Calculated properties

r2SCAN+rVV10 gives HfTiSbSe6 (P312) a calculated band gap E$_g$ of 0.0 eV. r²SCAN gives Ca$_2$OSe (C2/m, monoclinic) a V/N of 20 A^3/atom. r²SCAN gives Sr$_4$SiSe$_2$ (I$\bar{4}$2d, tetragonal) a net magnetization of 0.0 μ_B/atom. HSE gives Co$_2$Fe$_6$V$_3$O$_{16}$(PO$_4$) (C2, monoclinic) a HSE06 mean altermagnetic band splitting of 0.264 eV. r²SCAN predicts that WMn$_2$B$_4$ (Immm, orthorhombic) has a ρ$_{calc}$ of 9.36 g/cc, an energy of cohesion of 5.97 eV per atom and a density of states at the Fermi level of 0.297 per eV per atom. rev-vdW-DF2 predicts that NO$_2$ (P2$_1$/m, monoclinic) has a V/N of 12 A^3/atom. Experimentally, NO2 (P21/c) has a volume of 13.54 Å³/atom (228 K, diffraction). r²SCAN predicts that MnFe2PtB2 (I41md) has a net magnetization of 0.0 μ_B/atom. GGA-PBEsol predicts that NiPd6Sn (P4/mmm) has a maximum local magnetic moment of 0.76 Bohr magnetons, a magnetic polarization J of 0.00 T, an absolute spin polarisation at the Fermi level of 0.00 % and an energy advantage of parallel spin alignment over the best alternative arrangement of -4 meV per magnetic atom. PBEsol+DMFT at 600 K, paramagnetic predicts that trirutile V$_2$WO$_6$ (double counting: following, bands: pbesol, kelvin: 600) has a DMFT band gap in the paramagnetic phase of 0.7 eV, a largest long-lived local moment along one axis in paramagnetic DMFT of 1.93 Bohr magnetons and a max. local √⟨m_z²⟩ (DMFT) of 2.16 Bohr magnetons. r2SCAN+U predicts that CuTiO$_3$ (P1, triclinic) has a ΔE$_f$ of -2.2 eV per atom. r²SCAN predicts that ScHfPt$_6$ (R$\bar{3}$m, rhombohedral) has a V/N of 16 A^3/atom. r²SCAN predicts that TaRh$_6$Sb (Pmmn, orthorhombic) has a ρ$_{calc}$ of 12.90 g/cc, an energy above the convex hull of competing phases of 39 meV per atom, an energy of cohesion of 5.82 eV per atom and a density of states at the Fermi level of 0.71 per eV per atom. r²SCAN gives CsScO$_2$ (I$\bar{4}$2d, tetragonal) a ΔE$_f$ of -2.9 eV per atom. r²SCAN gives Nb$_5$Ru$_4$B (Cmcm, orthorhombic) a ΔE$_f$ of -0.3 eV per atom. r²SCAN predicts that In2B3 (Immm) has a calculated band gap E$_g$ of 0.0 eV. r²SCAN predicts that HgNb$_2$O$_6$ (Pbcn, orthorhombic) has a B$_0$ of 128 GPa.